First-principles data

In2Ga4AlSb7 [Imm2, No. 44]; PBEsol; cell volume per atom: 30.4 Å3/atom
Ta2F [Fmmm, No. 69]; r2SCAN; cell volume per atom: 15.9 Å3/atom
InGaAlN3 [Cm, No. 8]; PET-OMAD-S+D3(BJ) (machine-learned potential); cell volume per atom: 12.1 Å3/atom
YSc2In2N5 [R3m, No. 160], +1.5% uniaxial strain along [1-100]; PBE; cell volume per atom: 12.9 Å3/atom
CuO [P4/nmm, No. 129]; vdW-DF2; cell volume per atom: 13.8 Å3/atom [experimental value: CuO (C2/c): volume 10.11 Å³/atom (diffraction)]
ordered Mg0.5Zn0.5O [P4/mmm, No. 123], +2% biaxial strain in the (001) plane; r2SCAN; cell volume per atom: 9.8 Å3/atom
ScInN2 [R-3m], +2% biaxial strain in the (10-10) plane; PBEsol; cell volume per atom: 12.4 Å3/atom
Li2PdO2 [Immm, No. 71]; SevenNet-0 (machine-learned potential); cell volume per atom: 10.8 Å3/atom [experimental value: volume 10.41 Å³/atom (diffraction)]
WS2 [P63/mmc], -1% uniaxial strain along [11-20]; LDA; cell volume per atom: 16.8 Å3/atom [experimental value: unstrained WS2 (P63/mmc): volume 17.68 Å³/atom (diffraction)]
BN [P63/mmc]; rVV10; cell volume per atom: 9.2 Å3/atom [experimental value: volume 9.04 Å³/atom (diffraction)]
YSc4Al2N7 [I4mm, No. 107], -2.4% biaxial strain in the (100) plane; PBE; cell volume per atom: 11.0 Å3/atom
TiBi2S6 [Fdd2, No. 43], +0.75% biaxial strain in the (001) plane; LDA (remark: doubtful: it relaxed to a cell whose proportions differ from the given one's by over 8%); cell volume per atom: 28.0 Å3/atom
La2PdCuSb4 [P-4m2, No. 115], -1.5% biaxial strain in the (001) plane; PBEsol; cell volume per atom: 24.1 Å3/atom
ordered Zr0.5Ti0.5O2 [P2/c, No. 13]; r2SCAN; cell volume per atom: 12.9 Å3/atom
NbSi4C5 [P3m1, No. 156]; PBE; cell volume per atom: 11.3 Å3/atom
KNbO3 [P4mm, No. 99]; PBEsol; cell volume per atom: 12.8 Å3/atom [experimental value: volume 12.98 Å³/atom (diffraction)]